[PBEsol] Ca2BiNbO6 (space group P4/mmm, no. 123): volume = 14.7 Å3/atom
[LDA] SrAl2ZrO6 (space group I-42m, no. 121), at p = 10 GPa: volume = 9.4 Å3/atom
[PBE] In3GaN3As (space group P3m1): volume = 17.7 Å3/atom
[r2SCAN] rock-salt CsCl (space group Fm-3m): volume = 43.0 Å3/atom; vs lab value: volume = 43.24 Å³/atom (diffraction)
[PBEsol] 2H-zinc monosulfide, +1.6% uniaxial strain parallel to [11-20]: volume = 19.4 Å3/atom; vs lab value: unstrained ZnS (P63mc): volume = 19.81 Å³/atom (diffraction)
[PBE] Ti3GeO8 (space group Cmmm), +1.2% biaxial strain in the (010) plane: volume = 10.7 Å3/atom
[r2SCAN] HfV4C3 (space group P63/mmc), at 5 GPa: volume = 10.9 Å3/atom
[PET-OMat-S (machine-learned potential)] In2Ga3AlAs6 (space group Cm, no. 8): volume = 25.6 Å3/atom
[optB86b-vdW] WZ aluminium arsenide: volume = 23.3 Å3/atom; vs lab value: AlAs (F-43m): volume = 22.67 Å³/atom (diffraction)
[PBEsol] TiNbCo4 (space group Pmma, no. 51), under biaxial strain of +2.4% in the (010) plane: volume = 12.3 Å3/atom
[r²SCAN+rVV10] B2 ruthenium monoaluminide, +1.6% uniaxial strain parallel to [001]: volume = 13.3 Å3/atom; vs lab value: unstrained RuAl (Pm-3m): volume = 13.39 Å³/atom (diffraction)
[MACE-MPA-0 (machine-learned potential)] cubic germanium(II) selenide: volume = 22.7 Å3/atom; vs lab value: GeSe (Pnma): volume = 22.91 Å³/atom (diffraction)